DFT results

Compound & Space group & System & Functional & Volume [Å³ per atom] & measured \\
\hline
Si$_5$Ge$_3$ & P-43m, cubic & -0.75% strain applied along the [110] axis & DFT-PBEsol & 21.0 & - \\
copper aluminum germanide Cu$_6$AlGe & Pmm2, orthorhombic & (100) plane strained biaxially by -1% & DFT-r2SCAN & 12.0 & - \\
Ta2AsP & Imm2 & - & DFT-PBEsol & 16.3 & - \\
RbPb2I5 & I4/mcm & - & PET-MAD-S 1.6 (machine-learned potential) & 40.5 & - \\
GeSi$_2$N$_4$ & P2$_1$/m, monoclinic & - & DFT-PBEsol & 11.1 & - \\
Si$_6$C$_5$Ge & Cm, monoclinic & (010) plane strained biaxially by -4.5% & DFT-PBEsol & 11.1 & - \\
yttrium cadmium indium oxide YCdInO$_4$ & R3m, rhombohedral & P = 7.5 GPa & DFT-r2SCAN & 14.4 & - \\
elpasolite (K$_2$NaAlF$_6$) & - & (111) plane strained biaxially by -2.25% & DFT-PBEsol & 13.0 & unstrained K2NaAlF6 (Fm-3m): volume 13.36 Å³/atom (diffraction) \\
L21 AuCuZn$_2$ & - & - & PET-MAD-S 1.6 (machine-learned potential) & 14.1 & volume 14.38 Å³/atom (diffraction) \\
Sn2CO6 & C222 & - & DFT (LDA) & 15.5 & - \\
GeSi$_3$ & Pmc2$_1$, orthorhombic & - & DFT-PBEsol & 20.6 & - \\
Ge$_4$SiC$_3$ & P3m1, trigonal & - & DFT-PBEsol & 14.8 & - \\